Calculated properties

Crystal; Symmetry; System; experiment; Method; Remark; Calculated E_gap [eV]
monoclinic Al5As4Sb; Cm, monoclinic; -; -; PBEsol; -; 1.00
h-boron nitride; P6_3/mmc, hexagonal; under an applied pressure of 1.5 GPa; BN (hexagonal, P63/mmc) at ambient pressure: band gap = 6.4 eV (approximate); GFN1-xTB (tight binding); -; 2.96
monoclinic TiGeSiO6; P2, monoclinic; -; -; r2SCAN; -; 4.74
trigonal Sc4AlBN6; P3m1, trigonal; -; -; HSE03; -; 2.79
orthorhombic SrInGe; Pnma, orthorhombic; [100] axis strained uniaxially by +1%; -; revPBE; -; 0.00
Nb3MoO8; C222; +1.5% uniaxial strain along [001]; -; PBEsol; -; 0.00
rhombohedral LiTlF4; R-3m, rhombohedral; -; -; PBE; -; 2.46
trigonal MoSiC2; P3m1, trigonal; [0001] axis strained uniaxially by -1.5%; -; PBEsol; -; 0.00
cubic Pb2TiBiO6; Fm-3m, cubic; -; -; r2SCAN; -; 0.00
tetragonal CoPd3; P4/mmm, tetragonal; under an applied pressure of 8 GPa; -; PBEsol; -; 0.00
monoclinic manganese phosphorus trisulfide; C2/m, monoclinic; +2% (001) biaxial strain; unstrained MnPS3 (monoclinic, C2/m): optical gap = 3.0 eV; PBE0; -; 3.45
rhombohedral nickel monoxide; R-3m, rhombohedral; applied [1-100]–[0001] shear of +3.6%; unstrained NiO (R-3m): band gap = 3.86 eV (powder, diffuse reflectance); PBEsol; doubtful: the k-points may have missed a band edge, or a crossing of bands; 0.67
monoclinic MgZnS2; Cm, monoclinic; +2.4% biaxial strain in (001), no Poisson relaxation; -; r2SCAN; -; 3.13
monoclinic InGaAl2As3Sb; P2_1, monoclinic; under an applied pressure of 1.5 GPa; -; PW91; -; 0.64
monoclinic CaBaO4; P2_1/c, monoclinic; -; -; HSE06@PBE; -; 5.03
Ba2SiN2Cl2; C2/m; at 2 GPa; -; PBEsol; -; 2.80